Calculated properties

According to N12, Ta4GeSiN2 [P-6m2] (on the lattice of V4GeSiN2) has a D(E) averaged from about 0.2 eV below to about 0.2 eV above EF of 0.480 states/eV per atom. At the DFT-LDA level, YScIn2N4 [P2/m] (+2.4% biaxial strain in the (001) plane) shows an atomic volume of 13 Å^3/atom. According to HSE, Cs1 Nd1 S2 [#194] (+3% biaxial strain in the (0001) plane, other dimensions held) has a calculated electronic band gap of 3.2 eV. According to GGA-PBEsol, N5 Nb4 [#87] (remark: without LO-TO splitting) has a maximum zone-center phonon frequency (no LO-TO splitting) of 669 cm^-1. At the DD-r2SCANH+SOC level, Bi1 Br5 I1 In1 K2 [#1] shows a calculated direct band gap of 1.413 eV. According to HSE, ordered Sn0.125Si0.875 [#38] (+2.25% uniaxial strain along [001], other dimensions held) has a calculated direct band gap of 0.985 eV. According to WC, La1 Li1 Mg1 Pd2 [#119] has a D(E) averaged from about 0.2 eV below to about 0.2 eV above EF of 0.483 states/eV per atom. At the MACE-MPA-0 (machine-learned potential) level, Ni1 Pt1 Sr1 Zn2 [#63] shows an isotropic shear modulus μ (Hill approximation) of 26.67 GPa, a Young's modulus E in the Hill approximation of 71.76 GPa, a Poisson's ratio (Hill) of 0.345, a polycrystalline longitudinal sound velocity of 3.715 km/s, a vt (polycrystal) of 1.806 km/s and a θD from the mean sound velocity of 225.7 K. At the mBEEF level, A-type gadolinium sesquioxide shows a largest on-site spin moment of 6.825 μB. According to GGA-PBEsol, NaRbK2OI2 [I4mm] (remark: without LO-TO splitting) has a maximum zone-center phonon frequency (no LO-TO splitting) of 340 cm^-1. At the MACE-MPA-0 (machine-learned potential) level, Cd1 Mg2 S4 Zn1 [#82] shows a lowest optical phonon frequency at Γ (imaginary shown as negative) of 78.31 cm^-1. At the GGA-PBEsol level, Ca2 Pd3 Sb1 [#166] shows a D(E) averaged from about 0.2 eV below to about 0.2 eV above EF of 0.478 states/eV per atom, an isotropic shear modulus μ (Hill approximation) of 39.83 GPa, a Young's modulus E in the Hill approximation of 105.1 GPa, a C11 of 155.1 GPa, a C12 of 55.78 GPa and a C13 of 69.23 GPa. At the LDA+SOC level, Li2 O4 P1 Tl1 [#121] (-1% uniaxial strain along [100]) shows an atomic volume of 12 Å^3/atom. At the optB88-vdW level, In2AlGaB2P6 [P1] (remark: doubtful: it includes the strain energy of another functional's geometry) shows a formation energy of -0.2 eV atom⁻¹. Measurements on unstrained GeO2 (rutile, P42/mnm) find a band gap of 4.68 eV (10 K, optical absorption). At the r²SCAN level, rutile germanium(IV) oxide (-2.25% biaxial strain in the (110) plane, other dimensions held) shows a calculated electronic band gap of 3.2 eV. According to PET-OMAD-S (machine-learned potential), As1 Ga5 P1 Sb3 [#160] (-1.6% biaxial strain in the (10-10) plane) has an E_strain of 4.577 meV per atom and a direction-averaged in-plane stress σip (positive for tension) of -1.824 GPa.